Compound  Symmetry  Case  Method  Cell volume per atom [Å³/atom]  expt.
Nb5Te4  I4/m  +1% uniaxial strain along [001]  r2SCAN  22  unstrained Nb5Te4 (I4/m): volume 21.63 Å³/atom (diffraction)
LaIrGa2  Cmcm  -  PBEsol  20  -
hexagonal tantalum disilicide  -  +0.75% isotropic strain within the (0001) plane  r2SCAN  15  unstrained TaSi2 (P6422): volume 14.47 Å³/atom (diffraction)
CoVAl  I4mm  -  r2SCAN  12  -